Computed values

compound  symmetry  case  theory  remark  result  experiment
WRu$_4$Al$_3$  Pmmm, no. 47  -  DFT-PBEsol  -  electrical resistivity at 300 K 18.3 micro-ohm cm  -
TiNiIn  P63/mmc  -  PET-OMat-S (machine-learned potential)  -  formation energy per atom -0.25 eV atom⁻¹  -
YRhPdIn  F-43m, no. 216  -  DFT-PBEsol  -  softest optical mode frequency at q = 0 (negative if unstable) 101.8 cm⁻¹  -
Li3AgI4  I-42m  -  DFT-PBEsol  -  formation energy per atom -1.12 eV atom⁻¹  -
La$_4$O  Pm-3m, no. 221  -  DFT-r2SCAN  -  DOS near E$_F$ (about ±0.2 eV) 1.151 states/eV per atom  -
hafnium dioxide  Pca2$_1$, no. 29  -3% strain applied along the [001] axis  GLLB-SC  -  calculated direct gap E$_g$,dir 7.665 eV  unstrained HfO2 (monoclinic, P21/c): smallest direct gap = 5.61 eV (powder, 300 K, diffuse reflectance)
Ag$_2$HgGeS$_4$  I-42m, no. 121  under biaxial strain of -3% in the (001) plane, other dimensions fixed  PET-OMAD-S (machine-learned potential)  -  elastic strain energy 17.74 meV/atom; mean in-plane normal stress in the tension-positive convention -4.531 GPa  -
RhPt5  Cmmm  -3% biaxial strain in the (010) plane  DFT-PBEsol  -  DOS near E$_F$ (about ±0.2 eV) 1.771 states/eV per atom; elastic strain energy 31.46 meV/atom; mean in-plane normal stress in the tension-positive convention -11.98 GPa  -
Al$_5$PSb$_4$  R3m, no. 160  -  optB86b-vdW  doubtful: it includes the strain energy of another functional's geometry  formation energy per atom -0.21 eV atom⁻¹  -
In$_3$AlP$_4$  I-42m, no. 121  (100)-plane biaxial strain: -0.8%  DFT-HSE06  -  calculated bandgap energy 2.01 eV  In3AlP4 (alloy, P63mc): band gap = 2.05 eV (nanostructure, 300 K, cathodoluminescence)
CaS2O6  R3  -  rVV10  without LO-TO splitting  highest optical phonon frequency at Γ 1141 cm⁻¹  -
NbCoGe  F-43m, no. 216  -  DFT-PBEsol  -  average volume per atom 15.0 Å3/atom  -
ScZrRhCu  F-43m, no. 216  (001)-plane biaxial strain: +1.5%  vdW-DF3-opt2  -  average volume per atom 17.1 Å3/atom  -
LiSr$_2$AgSb$_2$  P-6m2, no. 187  -  BEEF-vdW  -  average volume per atom 29.3 Å3/atom  -
BaMoAsO$_6$  P312, no. 149  -  DFT-r2SCAN  -  average volume per atom 14.5 Å3/atom  -
LiK$_2$BiBr$_6$  R-3, no. 148  lattice fixed to that of LiK$_2$BiCl$_6$  DFT-PBEsol  without LO-TO splitting  highest optical phonon frequency at Γ 317 cm⁻¹  -
Ga3AlAs2Bi2  P3m1  on the lattice of Ga3AlAs2Sb2  DFT (LDA)  -  DOS near E$_F$ (about ±0.2 eV) 0.124 states/eV per atom  -
magnesium germanium nitride  R-3m, no. 166  (10-10)-plane biaxial strain: -1.5%  N12  -  elastic strain energy 6.525 meV/atom; mean in-plane normal stress in the tension-positive convention -7.522 GPa  -
Ga$_3$AlAs$_2$Sb$_2$  Pmm2, no. 25  -  DFT-PBEsol  -  formation energy per atom -0.20 eV atom⁻¹  -
4H-Ag  P63/mmc  -1% biaxial strain in the (0001) plane  PET-OMAD-S (machine-learned potential)  -  elastic strain energy 2.285 meV/atom; mean in-plane normal stress in the tension-positive convention -2.281 GPa  -
RbBrF  I4/mmm, no. 139  -  DFT-PBEsol  -  hole effective mass (harmonic mean over directions) 2.083 m₀; G$_{VRH}$ 8.55 GPa; polycrystalline Young's modulus (Hill) 22.64 GPa; elastic constant C$_{11}$ 31.36 GPa; elastic constant C$_{12}$ 12.59 GPa  -
TiCo5  Cmmm  on the lattice of TiIr5  DFT-PBEsol  doubtful  magnetic moment per atom 1.10 μB per atom  -
Co$_7$Ag  Fm-3m, no. 225  -  r2SCAN+rVV10  -  DOS near E$_F$ (about ±0.2 eV) 0.932 states/eV per atom; spin polarization P close to the Fermi level -68.65 %; maximum site-projected spin moment 1.956 μ_B  -
GaBiS$_2$  P2/c, no. 13  -  HSEsol  -  average volume per atom 21.9 Å3/atom  -